DFT results

As measured, Cu3SbSe4 (I-42m) has a volume of 22.59 Å³/atom (diffraction).
Task: estimate the PBEsol result for Cu₃SbSe₄ (Pmm2, #25).
Answer: volume 22.3 Å³ per atom

Task: estimate the MACE-MPA-0 (machine-learned potential) result for LaY₅IrSe₂ (Amm2, #38).
Answer: bulk modulus 61 GPa

Q: What does vdW-DF-C09 give for Ba₄Pd₂Au (R-3m, #166)?
A: The density of states within about 0.2 eV of the Fermi level is 0.548 states/eV per atom.

Q: What does LDA give for Cd₂Hg₂STe₃ (P3m1, #156) (biaxially strained by +1% in the (0001) plane)?
A: The energy relative to the unstrained cell is 1.438 meV/atom and the mean in-plane stress, positive in tension is 0.796 GPa.

Task: estimate the HSEsol result for WRh₃ (I4/mmm, #139).
Answer: density of states within about 0.2 eV of the Fermi level 0.426 states/eV per atom, shear modulus (Hill average) 183.7 GPa, Young's modulus (Hill average) 468.3 GPa, energy relative to the P63/mmc structure 33.97 meV/atom, Poisson's ratio (Hill average) 0.275 and longitudinal speed of sound in a polycrystal 6.273 km/s

Task: estimate the PET-OMAD-S (machine-learned potential) result for Mg₃Cd₂ZnTe₆ (P-4m2, #115).
Answer: shear modulus (Hill average) 12.92 GPa, Young's modulus (Hill average) 34.85 GPa, elastic constant C11 59.91 GPa, elastic constant C12 21.98 GPa, elastic constant C13 32.91 GPa and elastic constant C33 50.04 GPa

Task: estimate the r2SCAN result for InGeP (P3m1, #156).
Answer: mean electron effective mass 0.03 electron masses

Q: What does HSE06 give for VNi5As (P4/mmm)?
A: The calculated band gap is 0.00 eV.

Q: What does PBEsol give for RhAu₃Cu₄ (I4/mmm, #139)?
A: The bulk modulus is 184 GPa.

Q: What does optPBE-vdW give for Hf₂NbSn (Cmcm, #63) (remark: doubtful: it includes the strain energy of another functional's geometry)?
A: The formation energy is -0.23 eV per atom.

Q: What does EAM (force field) give for CoPtPd₅ (R3m, #160)?
A: The shear modulus (Hill average) is 59.76 GPa, the Young's modulus (Hill average) is 164.3 GPa, the elastic constant C11 is 319.9 GPa, the elastic constant C12 is 180.8 GPa, the elastic constant C13 is 161.2 GPa and the elastic constant C33 is 316.4 GPa.

Task: estimate the EAM (force field) result for Co₄NiCu (P-6, #174).
Answer: lowest optical phonon at the zone centre (negative if imaginary) 130.2 cm⁻¹

Task: estimate the HSE06 result for La₂Rh₄CoAs₃ (P-4m2, #115) (remark: doubtful: it includes the strain energy of another functional's geometry).
Answer: formation energy -1.11 eV per atom

Q: What does HSE06 give for FeC4O4 (Ibam) (+1% uniaxial strain along [100])?
A: The calculated band gap is 3.07 eV.

Task: estimate the WC result for Mg2Ti4CN (P-3m1).
Answer: density of states within about 0.2 eV of the Fermi level 0.718 states/eV per atom

Task: estimate the rVV10 result for sudovikovite (platinum diselenide) (shear strain of +3.38% between the [1-100] and [11-20] directions).
Answer: density of states within about 0.2 eV of the Fermi level 0.274 states/eV per atom, mean Fermi velocity 4.065 10⁵ m/s, energy relative to the unstrained cell 4.211 meV/atom and shear stress 1.829 GPa

Task: estimate the HSE06 result for Na₂ZnCdAs₂ (P-4m2, #115).
Answer: calculated smallest direct gap 0.685 eV

Task: estimate the LDA result for AlGa₅N₅As (P3m1, #156) (12 GPa).
Answer: calculated band gap 0.00 eV

Task: estimate the r2SCAN+rVV10 result for CSe (Pnma).
Answer: volume 26.6 Å³ per atom

In the lab, ThPb (I41/amd) shows a volume of 29.15 Å³/atom (diffraction).
Q: What does r2SCAN+SOC give for ThPb (R-3m, #166)?
A: The volume is 30.3 Å³ per atom.

Q: What does PBEsol give for K₂SnCl₄I₂ (I4/mmm, #139) (using the Rb₂SnCl₄I₂ cell parameters)?
A: The calculated band gap is 1.19 eV.

Task: estimate the LDA result for Sc₄CSb₂ (I4/mmm, #139).
Answer: density of states within about 0.2 eV of the Fermi level 0.875 states/eV per atom

Q: What does CHGNet 0.3.0 (machine-learned potential) give for NdRh3B (Pm-3m)?
A: The shear modulus (Hill average) is 26.66 GPa, the Young's modulus (Hill average) is 75.57 GPa, the elastic constant C11 is 228.7 GPa, the elastic constant C12 is 113.4 GPa, the elastic constant C44 is 14.98 GPa and the Poisson's ratio (Hill average) is 0.417.

Task: estimate the r2SCAN result for TaNbW₂Co₈ (P3m1, #156) (-1.5% strain applied along the [1-100] axis).
Answer: volume 11.9 Å³ per atom